Computed values

## HgMgTe₂ (I4̄2d, no. 122)
HSE06 results
calculated least direct gap: 1.63 eV

## YTlTe₄ (P4/nbm, no. 125)
HSE06 results
calculated least direct gap: 1.61 eV

## NaSrAs3O9·3H2O (P-1)
r2SCAN0 results
calculated least direct gap: 6.90 eV
density: 3.19 g/cm³
energy above competing phases: 42 meV/atom

## In₂CuLiSe₄ (I4̄, no. 82)
HSE06 results
calculated least direct gap: 1.53 eV
calculated band gap with spin-orbit coupling: 1.44 eV
experimental value: In2CuLiSe4 (alloy, I-42d): band gap = 1.5 eV

## Al₂MnTe₄ (I4̄2m, no. 121)
HSE06 results
calculated least direct gap: 2.18 eV
calculated band gap with spin-orbit coupling: 1.82 eV

## AgTmS₂ (I4₁md, no. 109)
HSE06+D3 results
remark: 4f levels left out
calculated least direct gap: 3.39 eV
calculated band gap with spin-orbit coupling: 1.91 eV

## α-germanium selenide (Pnma, no. 62)
HSE06+D3 results
calculated least direct gap: 1.41 eV
calculated band gap with spin-orbit coupling: 1.35 eV
density: 5.42 g/cm³
energy above competing phases: -42 meV/atom
experimental value: smallest direct gap = 1.15 eV (single crystal, room-temperature absorption), band gap = 1.16 eV (orthorhombic), density = 5.6 g/cm³ (orthorhombic, 298 K)

## Cs2Pt3S4 (Fmmm)
HSE06 results
calculated least direct gap: 2.80 eV